How well do first-principles methods describe CaPd2P2 (I4/mmm)?

Superconducting temperature: expt.: 1 K (ThCr2Si2 type) | calculated: r²SCAN 0.78 K; r2SCAN, by McMillan's formula 0.91 K; r2SCAN, by Allen and Dynes formula 0.93 K; anisotropic Eliashberg theory in PBEsol 0.6 K; isotropic Eliashberg theory in PBEsol 0.4 K
Lattice constant a: expt.: 4.147 Å (ThCr2Si2 type, X-ray powder diffraction); 4.138 Å (powder X-ray diffraction); 4.145 Å (ThCr2Si2 type, X-ray powder diffraction) | calculated: GGA-PBEsol 4.116 Å; GGA-PBE 4.18 Å; r²SCAN 4.149 Å
Electron-phonon coupling: expt.: 0.46 (single crystal, by McMillan's formula) | calculated: linear response in PBEsol 0.42; GGA-PBEsol 0.42; r²SCAN 0.47
Debye temperature: expt.: 278 K (single crystal, calorimetric, relaxation calorimetry) | calculated: PET-OMAD-S (machine-learned potential) 372.9 K; GGA-PBEsol 376.3 K; r²SCAN 373 K
Lattice constant c: expt.: 9.656 Å (ThCr2Si2 type, X-ray powder diffraction) | calculated: GGA-PBEsol 9.616 Å; r²SCAN 9.695 Å; GGA-PBE 9.69 Å
Band gap: expt.: 0 eV (ThCr2Si2 type, a metal, no gap) | calculated: MS2 0.00 eV; GGA-PBE 0.00 eV; AM05 0.00 eV; r2SCAN+rVV10 0.00 eV; HSE 0.00 eV; LAK 0.00 eV; GGA-PBEsol 0.00 eV; rVV10 0.00 eV; WC 0.00 eV; DFT-LDA 0.00 eV; optB88-vdW 0.00 eV; r²SCAN 0.00 eV